Formula	Symmetry	Case	Method	Remark	Result	measured
Ni3CuAl2	P4/mmm	-	r²SCAN	-	enthalpy of formation -0.46 eV atom⁻¹	-
zinc-blende CdS	F-43m, No. 216	shear strain of +1.5% between the [110] and [001] directions	SCAN+rVV10	-	elastic strain energy 0.533 meV atom⁻¹; shear stress component 0.502 GPa	-
orthorhombic N1 Ti4	Cmmm, No. 65	-	LDA	-	volume per atom 13.8 Å³ per atom	-
tetragonal Na2 Ni1 Sn1 Te4	I-4, No. 82	-	AM05+U	doubtful: the gap is so narrow that the bands may be crossed or inverted	calculated minimum vertical band gap 0.079 eV	-
cubic Ca1 Cr4 Mn1 Se8	F-43m, No. 216	uniaxial strain ε = +1% along [111]	HISS	-	volume per atom 23.1 Å³ per atom	-
Sr2N2F	C2/c	-	LDA	-	near-Fermi-level density of states (DOS, window half-width ≈ 0.2 eV) 0.342 states/eV per atom	-
hexagonal Ag1 Cd3 La2	P-6m2, No. 187	at the lattice parameters of La2AgIn3	HSE	-	calculated band gap Eg 0.00 eV	-
monoclinic Cd1 In6 Y3 Zn2	C2/m, No. 12	uniaxial strain ε = -1% along [010]	r2SCAN+D3(BJ)-ATM	-	volume per atom 22.5 Å³ per atom	-
rhombohedral C1 Ga1 O1 Sc1	R-3m, No. 166	-	GGA-PBEsol	-	volume per atom 11.8 Å³ per atom	-
trigonal Ag1 Cs1 F6 Pb1	P312, No. 149	-	HSE	-	calculated band gap Eg 3.48 eV	-
monoclinic As4 Ba2 Mg2 Sr1	C2/m, No. 12	-	LDA	doubtful: it includes the strain energy of another functional's geometry	ΔH_mix relative to Ba3Mg2As4 (C2/m) and Sr3Mg2As4 (C2/m) -12.00 meV atom⁻¹	-
monoclinic Bi1 La1 Rb2 S3 Te1	Pm, No. 6	-	PET-OMAD-S (machine-learned potential)	-	isotropic aggregate VS 1.839 km s⁻¹; θD^el 193.1 K	-
rhombohedral As6 B7 N1	R3, No. 146	-	r2SCAN+D3(BJ)-ATM	-	enthalpy of formation -0.08 eV atom⁻¹	-
tetragonal Ag2 S2 Sr1	I4/mmm, No. 139	-	MN15-L	-	average electron effective mass 0.23 m₀	-
Cs2CdBr	Cmcm	-	PET-MAD-S 1.6 (machine-learned potential)	-	Voigt–Reuss–Hill shear modulus 4.96 GPa; Young's modulus (Voigt–Reuss–Hill average) 12.42 GPa; maximum zone-centre vibrational frequency of the computational cell 129.4 cm^-1; Poisson's ratio (Hill) 0.251; longitudinal wave velocity of the polycrystalline aggregate 2.010 km s⁻¹; isotropic aggregate VS 1.159 km s⁻¹	-
trigonal Nb5 S6 Ta1	P-31m, No. 162	(0001) in-plane biaxial strain of +2%	LDA	-	volume per atom 15.4 Å³ per atom	-
Ta3NbSe8	R-3m	-	BEEF-vdW	-	enthalpy of formation -0.76 eV atom⁻¹	-
Ti2PdCu	P4/mmm	-	GGA-PBEsol	-	near-Fermi-level density of states (DOS, window half-width ≈ 0.2 eV) 1.331 states/eV per atom; ⟨vF⟩ 2.598 10⁵ m/s	-
trigonal Fe2 Si1	P-3m1, No. 164	(0001) in-plane biaxial strain of +1%	HISS	-	calculated band gap Eg 0.00 eV	-
orthorhombic Al2 Ga1 N3	Imm2, No. 44	uniaxial strain ε = +1.5% along [001]	GGA-PBEsol	-	calculated band gap Eg 3.13 eV	Al2 Ga1 N3 (alloy, P63mc): band gap = 4.87 eV (film, optical transmittance and reflectance)
hexagonal Al3 Ge1 La2	P-6m2, No. 187	at the lattice parameters of Sr2Al3Ge	r²SCAN	-	calculated band gap Eg 0.00 eV	-
tetragonal Ni1 Ru2 Sc3	P4/mmm, No. 123	-	vdW-DF3-opt1	-	volume per atom 15.7 Å³ per atom	-
Y2GaCu3O6	C2/m	-	DD-r2SCANH	-	calculated band gap Eg 3.77 eV	-
rhombohedral Hg4 Mg1 Te5	R3m, No. 160	-	LDA	doubtful: it includes the strain energy of another functional's geometry	enthalpy of formation -0.24 eV atom⁻¹	-